DFT results

Compound  Space group  System  Functional  Result  measured
Y2Pd3RhGe4  C222  Co substituting for Pd (4-fold site), 1 in 9  r2SCAN  energy of substitution 0.61 eV  -
AgSnInSe₃  #63  -  HSE06  calculated band gap 1.41 eV  -
GeS  Imma  -  HSE06+D3  cell volume per atom 26.9 Å³ per atom  GeS (Pnma): volume 20.48 Å³/atom (diffraction)
Y₂MnNiO₆  #12  neutral Mn-on-Y antisite, 40-atom supercell  PBEsol  net magnetic moment of the simulation cell (spin only) 24 μB; largest on-site spin moment 3.311 μB  -